Calculated properties

Ag2CrF8 [P-1] | DFT-r2SCAN | total magnetic moment per atom 0.00 Bohr magnetons per atom
NpBr3 [Cmcm] | r2SCAN+rVV10 | total magnetic moment per atom 0.00 Bohr magnetons per atom
Rb2Co(H2P2O7)2·2H2O [P-1] | r2SCAN+U | total magnetic moment per atom 0.10 Bohr magnetons per atom
CuNiF$_{4}$ [P2$_{1}$/c, monoclinic] | r2SCAN+U | total magnetic moment per atom 0.00 Bohr magnetons per atom
PdCrSnO$_{6}$ [P4$_{2}$nm, tetragonal] | DFT-r2SCAN | total magnetic moment per atom 0.00 Bohr magnetons per atom
SrCaN2 [C2/m] | DFT-r2SCAN | total magnetic moment per atom 0.00 Bohr magnetons per atom
NiSn(PO$_{4}$)$_{2}$ [P2$_{1}$/m, monoclinic] | r2SCAN+U | total magnetic moment per atom 0.00 Bohr magnetons per atom
La2Mo2O7 [Pnnm] | r2SCAN+U | total magnetic moment per atom 0.00 Bohr magnetons per atom
Ca3CoRhO6 [P-1] | r2SCAN+U | total magnetic moment per atom 0.00 Bohr magnetons per atom; vs lab value: Ca3CoRhO6 (R-3c): saturation moment per atom = 0.3636 μB (in a saturating field, field-induced saturation magnetisation)
Na$_{2}$NbF$_{6}$ [P4$_{2}$/mnm, tetragonal] | DFT-r2SCAN | total magnetic moment per atom 0.11 Bohr magnetons per atom
Cr2AlC [R-3m] | DFT-r2SCAN | total magnetic moment per atom 0.00 Bohr magnetons per atom
SrCaCo(PO$_{4}$)$_{2}$ [P-1, triclinic] | r2SCAN+U | total magnetic moment per atom 0.00 Bohr magnetons per atom